Simulation summary

We ran GW (G0W0 from PBEsol) on MgHgS₂ (space group R3m, no. 160) and found that its calculated direct gap Eg,dir is 1.456 eV.

When tetragonal strontium magnesium tungstate ([001] axis strained uniaxially by -0.5%) is calculated with LDA (remark: doubtful), the hole effective mass (harmonic mean over directions) is 1.877 m0.

We ran HSEsol on a 2D sheet of Ga₄Se₃S (+1% in-plane biaxial strain) (remark: doubtful: the step to a band edge, which was taken from another method's bands, may not hold here) and found that its ionization energy is 6.4 eV.

We ran PBE on a sheet of Ga3Se2S and found that its formation energy per atom is -0.6 eV atom⁻¹.

We ran LAK on CaZrPd₄P₄ (space group C2/m, no. 12) ((100)-plane biaxial strain: +1%, cell clamped out of plane) and found that its electronic DOS in a window of about ±0.2 eV centered on the Fermi energy is 0.306 states/eV per atom.

When wurtzite cuprous chloride (space group P6₃mc, no. 186) (-1% (0001) biaxial strain) is calculated with GFN1-xTB (tight binding), the calculated direct gap Eg,dir is 1.775 eV. In experiments on unstrained CuCl (F-43m), the band gap is 3.4 eV.

When wurtzite ZnS (space group P63mc) is calculated with PBE+D3(BJ), the energy relative to the P3m1 phase is 2.87 meV atom⁻¹.

When Hf₃NbO₈ (space group Pmm2, no. 25) ([001] axis strained uniaxially by -1.5%) is calculated with PET-OMAD-S (machine-learned potential), the strain energy per atom is 2.377 meV atom⁻¹ and the stress along the uniaxial loading direction (positive for tension) is -4.927 GPa.